Calculated properties

According to SevenNet-l3i5 (machine-learned potential), Cl substituting for O (6-fold site) in K3NO3 (I4cm) (1 in 12) has a substitution energy of -1.60 eV.
According to r2SCAN meta-GGA, ScTiCu4Al2 (I41/amd) has a density of states within about 0.4 eV of the Fermi level of 0.296 states/eV per atom.
At the r2SCAN meta-GGA level, the BaNiF4 (010) surface (Cmc2_1) (14.4 Å film) shows a surface energy of 0.36 J/m².
At the rVV10 level, a two-dimensional structure of CaS2O6 (R3) (1 layer) shows an ionization potential of 8.33 eV.
According to DFT-LDA, YV6Sn6 (P6/mmm) has a density of states within about 0.4 eV of the Fermi level of 0.610 states/eV per atom.
At the DFT-LDA level, the BaPt2As2 (100) surface (I4/mmm) (6.7 Å film) shows a work function of 3.79 eV.
At the r2SCAN meta-GGA level, Zr2Cu (I4/mmm) shows an energy of formation of -0.14 eV per atom. Experiment gives Zr2Cu (I4/mmm) a formation enthalpy of -0.114 eV per atom (by calorimetry).
According to DFT-LDA, a Ge substitutional on As (site 2 of 3) in In6As5Sb (P-1) (1 in 10) has a density of states within about 0.4 eV of the Fermi level of 0.508 states/eV per atom.
At the HSEsol level, a two-dimensional structure of AsP shows a calculated widest gap near the Fermi level of 2.451 eV and a calculated gap between filled and empty levels of 2.451 eV.
According to r2SCAN meta-GGA, the Mn2Ga2Si (0001) surface (P-3m1) (14.9 Å film) has a work function of 4.39 eV.
At the r2SCAN meta-GGA level, a neutral Zr vacancy (14-fold site) in ScZr2Fe (P4mm) (32-atom cell) shows a density of states within about 0.4 eV of the Fermi level of 0.883 states/eV per atom.
At the DFT-LDA level, a Pb substitutional on In in InAl5Sb6 (P3m1) (1 in 4) (remark: doubtful: it includes the strain energy of another functional's geometry) shows a substitution energy of 1.08 eV.
At the DFT (PBEsol) level, La5YP2As4 (C2/m) shows a density of states within about 0.4 eV of the Fermi level of 0.175 states/eV per atom and an energy of mixing from La3PAs2 and Y3PAs2 in the Immm structure of 12.55 meV/atom.
At the r2SCAN meta-GGA level, a Bi substitutional on Mo in A15 Mo3Al (Pm-3n) (1 in 24) shows a lattice constant a of 4.983 Å, a mean distance from the doped site to its 14 nearest neighbours of 2.962 Å and a change in volume per atom of 2.244 %.
At the r2SCAN meta-GGA level, the Co4CuSe8 (001) surface (F-43m) (4.9 Å film) shows a mean distance to the nearest neighbour of 2.269 Å, a distance between the film's outermost nuclei of 3.060 Å and a shortest distance between two atoms of 2.234 Å.
At the DFT-LDA level, Sb substituting for Si in ZnSiO3 (Ibam) (1 in 8) shows a calculated widest gap near the Fermi level of 2.001 eV and a calculated gap between filled and empty levels of 0.344 eV.